PBE+D3 run on beta-PbF2 finished: a = 5.963 Å [lab value: a = 5.94 Å (β, fluorite)]
BEEF-vdW run on Ru2VSi (ruthenium vanadium silicide) in #225 finished: a = 5.942 Å
SCAN run on Th3N4 (thorium nitride) in #166 finished: theoretical minimum vertical gap between the valence and conduction bands = 2.14 eV
r2SCAN0 run on NiPS3 in #12 finished: a = 5.859 Å, length of lattice vector b = 10.149 Å, c-axis length = 6.954 Å, angle β between lattice vectors a and c = 106.54 degrees [lab value: a = 5.808, b = 10.095, c = 6.63 Å (powder X-ray diffraction, on the paper's own axes)]
r2SCAN meta-GGA run on Cs4GeP4Se12 in #29 finished: theoretical energy band gap = 1.75 eV [lab value: Cs4GeP4Se12 (orthorhombic): band gap = 2.0 eV]
DFT (PBEsol) run on LuSi (lutetium silicide) in #63 finished: ΔE_f = -0.86 eV per atom
PBE0 run on LiFePO4 in Pnma, on the r2SCAN+U structure finished: theoretical minimum vertical gap between the valence and conduction bands = 4.98 eV
r2SCAN0 run on Ru2MnGe in Fm-3m finished: cell volume per atom = 13.3 Å³/atom